With PBEsol+SOC, we obtain for Fe2AlB2 (Cmmm) (+5.4% shear strain between [100] and [001]) a theoretical band gap of 0.00 eV. When unstrained Fe2AlB2 (Cmmm) is measured, the band gap is 0 eV (metallic, no gap). Calculations on Ga4B3As7 (R3m) (+2% biaxial strain in the (0001) plane, other dimensions held) with GW (G0W0@r2SCAN) yield a theoretical band gap of 0.78 eV. Calculations on cubic perovskite PbZrO3 with GW (G0W0@r2SCAN) yield a theoretical band gap of 2.81 eV. With hybrid DFT (HSE06), we obtain for La2PdAs2 (P63/mmc) (at 1.5 GPa) a theoretical band gap of 0.00 eV. With HSEsol, we obtain for L21 MnCo2Sn (+0.5% biaxial strain parallel to (111)) a theoretical band gap of 0.00 eV. Calculations on CaMgTi4O10 (Amm2, No. 38) (-1% uniaxial deformation along [001]) with DD-r2SCANH yield a theoretical band gap of 6.11 eV. With DFT (PBEsol), we obtain for hcp Ni (P63/mmc) (+1.5% shear strain between [0001] and [1-100]) a theoretical band gap of 0.00 eV. Measurements on unstrained Ni (Fm-3m) find a band gap of 0 eV (a metal, no gap). With HISS, we obtain for Ca2Rh (Fm-3m) a theoretical band gap of 0.00 eV. Calculations on FeCo4Pt (F-43m) with hybrid DFT (HSE06) yield a theoretical band gap of 0.00 eV. Calculations on ZnLa2C2 (I4/mmm, No. 139) with OFR2 yield a theoretical band gap of 0.00 eV. Calculations on Ba2LaTaO6 (R-3, No. 148) with rSCAN (remark: doubtful: the cells may differ in a second way, such as a distortion that only some of them made, so their differences needn't come from the stated change) yield a theoretical band gap of 4.21 eV. Calculations on FeCo3Ni (Pmm2, No. 25) (fixed IrCo3Ni cell) with HISS yield a theoretical band gap of 0.00 eV. With hybrid DFT (HSE06), we obtain for Sc2In2AlN5 (R3m) a theoretical band gap of 2.10 eV. With DFT (r2SCAN), we obtain for PbGe4O9 (C2) (+3.6% uniaxial strain along [100]) a theoretical band gap of 4.23 eV. With PBEsol0, we obtain for Sr2SnO4 (P42/ncm, No. 138) (-0.5% uniaxial deformation along [001]) a theoretical band gap of 5.27 eV. In the lab, unstrained Sr2SnO4 (Cmce) shows an optical gap of 4.6 eV (roughly, at an unstated temperature, by optical absorption). Calculations on ScRhGe (P-62m) (+1.6% uniaxial strain along [11-20]) with HISS yield a theoretical band gap of 0.00 eV. With hybrid DFT (HSE06), we obtain for Cs4RbAuO2Te (P4/mmm, No. 123) a theoretical band gap of 2.23 eV. With MS-B86bl, we obtain for PbMoF6 (R-3m, No. 166) a theoretical band gap of 0.00 eV. Calculations on CsSr2BiO5 (Immm, No. 71) with evGW0@r2SCAN yield a theoretical band gap of 3.42 eV. Calculations on MoNi7 (Fm-3m, No. 225) with hybrid DFT (HSE06) yield a theoretical band gap of 0.00 eV. With hybrid DFT (HSE06), we obtain for ordered Ba0.25Ca0.75Se (Imma, No. 74) a theoretical band gap of 2.93 eV. Calculations on 3R-MoSe2 (R3m) (+2% uniaxial strain along [0001]) with HSE06+D3 yield a theoretical band gap of 1.58 eV. Experimentally, MoSe2 (R3m) has an optical gap of 1.54 eV (nanostructure, 1 layer, photoluminescence). With RS-DDH, we obtain for BaHfSe3 (I4/mcm, No. 140) a theoretical band gap of 1.41 eV. With AM05+U, we obtain for half-Heusler LuNiSb a theoretical band gap of 0.00 eV.